Q: What does r²SCAN give for BaZn₂Sb₂ (space group Pnma)?
A: The bulk modulus B0 is 46 GPa.

Q: What does Meep, on r2SCAN give for Sm₈Sb₃O₈ (space group C2/m)?
A: The extinction ratio of the wire grid at 365 nm is 15.5 dB and the wire-grid polarizer transmittance at 365 nm is 73 %.

Task: estimate the TASK result for YInTe₃ (space group Ama2).
Answer: TASK-calculated energy separation between the lowest direct gap and the fundamental gap 0.07 eV

Task: estimate the r2SCAN+rVV10 result for Nb₆GaSn (space group Pm3̄).
Answer: formation energy per atom -0.23 eV per atom

Q: What does rev-vdW-DF2 give for La₂PI₂ (space group P3̄m1)?
A: The total magnetic moment per atom is 0.00 μB/atom.

Task: estimate the HSE result for Zn₂SnSiP₄ (space group I4̄).
Answer: calculated band gap 2.03 eV

Task: estimate the Boltzmann equation in r2SCAN+U result for Mn₂GeO₄ (space group Fd3̄m) (temperature: 300) (remark: without scattering by spins).
Answer: average lattice thermal conductivity at room temperature (r2SCAN+U) 11.8 W/m-K, smallest principal value of the lattice thermal conductivity tensor at room temperature from the Boltzmann transport equation with r²SCAN+U 11.80 W/m-K and κL,max/κL,min at room temperature from the r²SCAN+U phonon BTE 1.00

Q: What does r²SCAN give for SrRh₂Ga₃(1 1 0) surface (space group Cmcm)?
A: The surface energy is 1.13 J m⁻².

Q: What does r²SCAN give for the (001) surface of PrScO3 (space group Pnma)?
A: The surface energy is 1.46 J m⁻².

As measured, Sr3Ga3TaSi2O14 (P321) has a volume of 13.15 Å³/atom (diffraction).
Q: What does r2SCANh give for langasite-type Sr₃Ga₃TaSi₂O₁₄?
A: The V/N is 13.1 Å3/atom.

Task: estimate the r2SCAN, with independent particles result for CuMgSe₃ (space group C2/c).
Answer: extinction coefficient k of the film at 365 nm 0.95 and thin-film refractive index (n) at λ = 365 nm 2.42

Task: estimate the r²SCAN result for Cu₂ZnSiSeS₃ (space group Cm).
Answer: bulk modulus B0 84 GPa

Q: What does a thermal average over PBEsol's bands (fitted to HSE06's, with spin-orbit coupling) give for BaCu₂O₂ (space group I4₁/amd)?
A: The hole transport effective mass m*σ from HSE06 bands is 1.521 mₑ.

Q: What does GGA-PBEsol give for the (11-22) surface of Zr5Sb3S (space group P63/mcm)?
A: The surface energy is 1.22 J m⁻².

Q: What does r²SCAN give for Sc₃AgGa₂(011̄2) surface (space group P3̄m1)?
A: The electron work function is 3.39 eV.

Q: What does HSE give for Sr2Zr7O16 (space group R-3)?
A: The largest eigenvalue of the κl tensor at room temperature (HSE06 + BTE) is 6.40 W/m-K.